hexagonal Ga$_{2}$Se$_{3}$ in P6$_{1}$, no. 169, +0.5% isotropic strain within the (10$\bar{1}$0) plane by hybrid DFT (HSE06) → cell volume per atom 25.7 Å³/atom; vs measured: unstrained Ga2Se3 (Cc): volume 24.56 Å³/atom (diffraction)
monoclinic FrAgCu$_{2}$S$_{2}$ in C2/m, no. 12, C2/m chemical order, 33% hetero-pairs by DFT (r2SCAN) → cell volume per atom 29.8 Å³/atom
trigonal LiNa$_{2}$F$_{6}$ in P321, no. 150 by DFT-PBEsol → cell volume per atom 11.4 Å³/atom
hexagonal SrAg$_{4}$Zn in P$\bar{6}$m2, no. 187 by DFT-PBEsol → cell volume per atom 20.4 Å³/atom
Sn3Ge4Si3 in Imm2, +1.5% biaxial strain in the (001) plane by hybrid DFT (HSE06) → theoretical minimum direct energy gap 0.516 eV, E$_{strain}$ 4.979 meV per atom, average in-plane stress (tensile positive) 1.817 GPa
cubic K$_{3}$VTe$_{4}$ in I$\bar{4}$3m, no. 217 by r2SCAN+D3(BJ)-ATM → theoretical energy band gap 0.74 eV
Fe2Pt7 in P-31m by EAM (force field) → stiffness matrix element C44 63.49 GPa, Poisson's ratio (Voigt–Reuss–Hill average) 0.377, longitudinal wave velocity of the polycrystalline aggregate 4.321 km s⁻¹, transverse acoustic velocity v$_{T}$ in polycrystalline form 1.919 km s⁻¹, Θ$_{D}$ (elastic) 267.4 K
tetragonal Nb$_{7}$Cr in I4/mmm, no. 139 by r2SCAN+rVV10 → density of states within about 0.2 eV of the Fermi energy 1.278 states/eV per atom
CaAgSe2 in P4/mmm by hybrid DFT (HSE06) (remark: doubtful: it includes the strain energy of another functional's geometry) → ΔH$_{f}$ -1.03 eV per atom
tetragonal B$_{5}$N$_{4}$P in I$\bar{4}$m2, no. 119 by MACE-MPA-0 (machine-learned potential) (remark: doubtful: it relaxed to a cell whose proportions differ from the given one's by over 8%) → cell volume per atom 6.9 Å³/atom
TiNbCd8 in P4/m by DFT (r2SCAN) (remark: doubtful) → ΔH$_{f}$ 0.18 eV per atom
tetragonal BeCAs$_{2}$ in I$\bar{4}$2d, no. 122 by PBE0-1/3 → theoretical energy band gap 1.22 eV
tetragonal CaTaNbRu$_{3}$ in I4/mmm, no. 139 by hybrid DFT (HSE06) (remark: doubtful: it includes the strain energy of another functional's geometry) → ΔH$_{f}$ -0.39 eV per atom
NaPb3Ta2O9 in P-3m1 by hybrid DFT (HSE06) → ΔH$_{f}$ -1.81 eV per atom
hexagonal Y$_{6}$FeAs$_{2}$ in P$\bar{6}$2m, no. 189 by MACE-MPA-0 (machine-learned potential) → ΔH$_{f}$ -0.65 eV per atom
tetragonal MgC$_{2}$ in P4$_{2}$/mnm, no. 136, -0.75% isotropic strain within the (110) plane by DFT-PBEsol → theoretical energy band gap 2.26 eV